First-principles data

## neodymium oxychloride (NdOCl) (Cmme, orthorhombic)
DFT-PBEsol results
largest atomic spin magnetic moment: 2.825 μ_B

## Cs4V2S5 (Cm)
DFT-PBE results
largest atomic spin magnetic moment: 2.078 μ_B

## Y2NiTiO6 (P2_1/c, monoclinic)
DFT-r2SCAN results
largest atomic spin magnetic moment: 1.660 μ_B

## spinel cobalt chromite (Fd-3m, cubic), -2.4% biaxial strain in (001), no Poisson relaxation
DFT-PBEsol results
largest atomic spin magnetic moment: 2.681 μ_B
average in-plane normal stress (+ tensile, − compressive): -11.05 GPa

## CrPtS4 (P2/m, monoclinic), +1% (100) biaxial strain
DFT-HSE06 results
largest atomic spin magnetic moment: 2.801 μ_B

## Pb2FeNbO6 (Fm-3m, cubic), AFM stacking of FM (001) layers
DFT-PBE results
largest atomic spin magnetic moment: 4.037 μ_B
measured: PbFe0.5Nb0.5O3 (alloy, rhombohedral perovskite, R3): ordered moment 2.55 μB (polycrystal, for Fe, 4.2 K, neutron diffraction)

## KAgVF6 (F-43m, cubic)
DFT-PBEsol results
largest atomic spin magnetic moment: 0.964 μ_B

## Li4Co3WO8 (R-3m, rhombohedral)
PBE+U results
largest atomic spin magnetic moment: 2.690 μ_B

## ilmenite-type manganese metagermanate, -3.6% axial strain in the [0001] direction
DFT (LDA) results
largest atomic spin magnetic moment: 4.329 μ_B
measured: unstrained MnGeO3 (R-3): ordered moment 4.6 μB (for Mn, 4.2 K, time-of-flight neutron powder diffraction)

## BaYFe4O7 (P1)
PBE+U results
largest atomic spin magnetic moment: 4.180 μ_B

## corundum V2O3 (R-3c), at 15 GPa
DFT-PBEsol results
remark: doubtful: differences from other cells or methods may come from unequal k-meshes, smearings or other settings
largest atomic spin magnetic moment: 0.746 μ_B
measured: V2O3 (R-3c) at ambient pressure: ordered moment 1.2 μB (for V)

## CuSeO4 (Cmcm)
RPBE results
largest atomic spin magnetic moment: 0.589 μ_B
measured: CuSeO4 (Pnma): ordered moment 0.9 μB (for Cu, give or take 0.1, at 7.2 K, by neutron diffraction, on a powder)

## nickel thiophosphate (NiPS3) (C2/m, monoclinic), +1% axial strain in the [100] direction
PBE+D3(BJ) results
largest atomic spin magnetic moment: 1.083 μ_B
elastic strain energy: 0.698 meV per atom
applied uniaxial stress (σ > 0 for tension): 1.361 GPa
measured: unstrained NiPS3 (monoclinic layered honeycomb, C2/m): ordered moment 1.05 μB (for Ni, quoted from earlier experiment)

## BaFe2HfO6 (R3, rhombohedral), -3.6% (0001) biaxial strain
PBE+U results
largest atomic spin magnetic moment: 3.980 μ_B

## Ca3MnIrO6 (R-3c)
DFT-r2SCAN results
largest atomic spin magnetic moment: 4.290 μ_B

## cubic perovskite calcium manganate, at 7.5 gigapascals
mBJ results
largest atomic spin magnetic moment: 2.443 μ_B
measured: CaMnO3 (perovskite, Pnma) at ambient pressure: ordered moment 2.6 μB (for Mn, neutron diffraction)

## MnTaNbO6 (P4_2nm, tetragonal), lattice parameters set to MgTaNbO6 values
DFT-PBEsol results
largest atomic spin magnetic moment: 4.252 μ_B

## rhodochrosite (manganese(II) carbonate)
DFT (LDA) results
remark: not the ground state
largest atomic spin magnetic moment: 4.468 μ_B
measured: ordered moment 5 μB (calcite, for Mn)

## YGdO3 (P3m1, trigonal)
DFT-PBEsol results
largest atomic spin magnetic moment: 6.774 μ_B

## BiCoO2S (Pmm2), at 4.5 GPa
rev-vdW-DF2 results
largest atomic spin magnetic moment: 1.579 μ_B

## CsAlMnO4 (Imm2, orthorhombic)
PBE+U results
largest atomic spin magnetic moment: 3.110 μ_B

## HfVO4 (P-4m2, tetragonal), at 3 gigapascals
LAK results
largest atomic spin magnetic moment: 1.100 μ_B

## ZnFeSe2 (P-4m2, tetragonal), -2% axial strain in the [001] direction
rev-vdW-DF2 results
largest atomic spin magnetic moment: 2.838 μ_B
elastic strain energy: 0.623 meV per atom
applied uniaxial stress (σ > 0 for tension): -0.454 GPa

## AuFeMn2O6 (R3, rhombohedral)
DFT-r2SCAN results
largest atomic spin magnetic moment: 3.683 μ_B

## Rb2CrVF10 (Pmc21)
DFT-r2SCAN results
largest atomic spin magnetic moment: 2.050 μ_B

## Gd12Ni6Pb (Im-3)
PBE+U results
largest atomic spin magnetic moment: 6.980 μ_B

## vanadium disulfide (VS2), atomically thin sheet, +1% in-plane biaxial strain
PBEsol+U results
largest atomic spin magnetic moment: 1.226 μ_B
elastic strain energy: 2.186 meV per atom
avg. in-plane σ2D (tension > 0): 1.225 N/m

## cesium nickel trichloride (CsNiCl3) (P6_3/mmc, hexagonal), +2.4% axial strain in the [0001] direction
vdW-DF-cx results
largest atomic spin magnetic moment: 1.427 μ_B
elastic strain energy: 2.584 meV per atom
applied uniaxial stress (σ > 0 for tension): 1.357 GPa
measured: unstrained CsNiCl3 (P63/mmc): ordered moment 1.1 μB (for Ni, neutron diffraction)

## cuprous chromite (CuCrO2) (C2/m, monoclinic)
DFT-HSE06 results
largest atomic spin magnetic moment: 2.842 μ_B
measured: CuCrO2 (R-3m): ordered moment 2.8 μB (for Cr, give or take 0.2, the largest moment of an elliptical helix, at 5 K, by neutron diffraction, on a single crystal)

## K5Fe3O6 (I-42d, tetragonal)
DFT-r2SCAN results
largest atomic spin magnetic moment: 3.850 μ_B

## Sr2MnO3F (P4/nmm, tetragonal)
DFT-r2SCAN results
largest atomic spin magnetic moment: 3.660 μ_B

## SrCuNiF6 (P-31c, trigonal)
PBE+U results
largest atomic spin magnetic moment: 1.840 μ_B